GGA-PBEsol predicts that La2O3 (R-3c) has a G_H of 41.58 GPa, a modulus of elasticity (Hill average) of 110.4 GPa, a stiffness matrix element C11 of 215.4 GPa, a stiffness matrix element C12 of 124.1 GPa and a stiffness matrix element C13 of 69.89 GPa.

GGA-PBEsol predicts that MgSnPAs (I2_12_12_1) has a calculated bandgap of 0.9 eV.

GGA-PBEsol gives Sc2SeTe (R-3m) a stiffness matrix element C13 of 59.43 GPa, a stiffness matrix element C33 of 123.9 GPa, a stiffness matrix element C44 of 60.53 GPa, a Poisson's ratio (Voigt–Reuss–Hill average) of 0.296, a longitudinal acoustic velocity (polycrystalline average) of 4.799 km s⁻¹ and a transverse elastic wave velocity in the polycrystal of 2.584 km s⁻¹.

GGA-PBEsol predicts that BaCdAsH (P4/nmm) has a harmonic mean of the directional hole effective masses of 0.280 mₑ, a G_H of 25.44 GPa, a modulus of elasticity (Hill average) of 63.05 GPa, a stiffness matrix element C11 of 102.1 GPa and a stiffness matrix element C12 of 20.51 GPa.

HSE predicts that CoIn4 (Ccce) (on the lattice of CoSn4) (remark: doubtful) has a magnetic moment of 0.4 Bohr magnetons per atom.

r2SCAN+rVV10 predicts that PtTe5 (Cmmm) (at 1.5 GPa) has a cell volume per atom of 28 Å³/atom.

TASK gives NaMgAgF6 (P312) (same cell size and shape as NaMgCuF6) (remark: doubtful: a missing or small moment may come from starting with too little spin, or none) a near-Fermi-level density of states (DOS, window half-width ≈ 0.2 eV) of 1.164 states/eV per atom.

r²SCAN predicts that PdGe (P2_13) has a calculated density of 9.461 g/cm^3, a nearest-neighbor distance averaged over all atoms of 2.642 Å, a unit-cell edge length a of 5.009 Å and a Pd-site bond length averaged over the 13 nearest neighbours of 2.874 Å.

r2SCAN+D3(BJ)-ATM gives AgHgPTe4 (Pc) a calculated bandgap of 0.8 eV.

GFN1-xTB (tight binding) gives ZrSe (P4/nmm) (remark: doubtful: it relaxed to a cell whose proportions differ from the given one's by over 8%) a cell volume per atom of 22 Å³/atom.

r2SCAN+D3(BJ) gives MgAl2O4 spinel (remark: without LO-TO splitting) a highest-frequency Γ mode without LO–TO splitting of 778 cm⁻¹. Experimentally, it has a highest zone-centre phonon of 768 cm⁻¹ (cubic spinel, single crystal, confocal Raman).

r²SCAN gives Sn3As2Se6 (P-3) a G_H of 11.34 GPa, a modulus of elasticity (Hill average) of 30.38 GPa, a stiffness matrix element C11 of 46.39 GPa, a stiffness matrix element C12 of 28.16 GPa, a stiffness matrix element C13 of 23.90 GPa and a stiffness matrix element C33 of 40.37 GPa.

rVV10 gives HfTi4S4Se6 (P3m1) a stiffness matrix element C33 of 40.52 GPa, a stiffness matrix element C44 of 12.15 GPa and a Poisson's ratio (Voigt–Reuss–Hill average) of 0.246.

GGA-PBEsol gives BaIn2Te4 (Cccm) an E_f of -0.7 eV per atom.

PET-MAD-S 1.6 (machine-learned potential) gives CaYLiS3 (C2/m) a cell volume per atom of 21 Å³/atom.

r²SCAN gives LiSr2AuO4 (P4/mmm) an electron effective mass m* of 1.01 mₑ.

MS-B86bl gives Cs2Y2MgZnSe6 (Amm2) a calculated bandgap of 2.7 eV.

PBEsol+U gives ZnGa2SeSTe2 (P1) a cell volume per atom of 26 Å³/atom.

r²SCAN predicts that Sn2SiGe2 (R3m) (at 4 GPa) has a lowest zone-center optical phonon frequency (negative if imaginary) of 28.93 cm⁻¹.

rigid-ion Morse (force field) predicts that MgSiO3 post-perovskite (Cmcm) (under uniaxial strain of -1% in the [010] direction) has an energy difference ΔE with respect to the unstrained lattice of 0.947 meV atom⁻¹ and a σ (uniaxial, tension positive) of -3.528 GPa.

Stillinger-Weber (force field) gives Cd2Zn3S2Se3 (Imm2) (under uniaxial strain of -2.25% in the [010] direction) a cell volume per atom of 23 Å³/atom.

SCAN0 predicts that CsNa2Bi (R-3m) has a calculated bandgap of 1.1 eV.

GGA-PBEsol predicts that InAl3BiAs3 (Pm) has an E_f of -0.2 eV per atom.

PET-OMAD-S (machine-learned potential) predicts that lithium niobate-type MgTiO3 has a G_H of 77.59 GPa, a modulus of elasticity (Hill average) of 201.5 GPa, a stiffness matrix element C11 of 306.7 GPa, a stiffness matrix element C12 of 129.4 GPa, a stiffness matrix element C13 of 99.69 GPa and a stiffness matrix element C33 of 246.6 GPa.

GFN1-xTB (tight binding) predicts that Cu2ZnI4 (I-42m) (under uniaxial strain of -1% in the [100] direction) has a cell volume per atom of 33 Å³/atom.

GAM predicts that BaRaSe2 (Pmmn) (2 + 2 superlattice) has an E_f of -1.7 eV per atom.

TPSS gives AlB2-type VB2 (P6/mmm) (+4.5% shear, axes [0001] and [1-100]) a near-Fermi-level density of states (DOS, window half-width ≈ 0.2 eV) of 0.404 states/eV per atom and a mean magnitude of the group velocity on the Fermi surface of 4.952 10⁵ m/s.

GGA-PBEsol gives NaGaH4 (F-43m) (remark: without LO-TO splitting) a highest-frequency Γ mode without LO–TO splitting of 1833 cm⁻¹.

HSE predicts that LiSc2O3H (Immm) has a calculated smallest direct gap of 3.925 eV and a harmonic mean of the directional hole effective masses of 0.711 mₑ.

PBEsol0 gives Na2TlNbO4 (I-42m) a calculated bandgap of 5.2 eV.

DD-PBE0 gives Cs4Pt2S2TeSe (Cm) (at 4 GPa) a calculated bandgap of 2.2 eV.

r²SCAN predicts that V5Mo (P-3m1) (under biaxial strain of +2.4% in the (0001) plane, other dimensions fixed) has a lowest zone-center optical phonon frequency (negative if imaginary) of 166.8 cm⁻¹.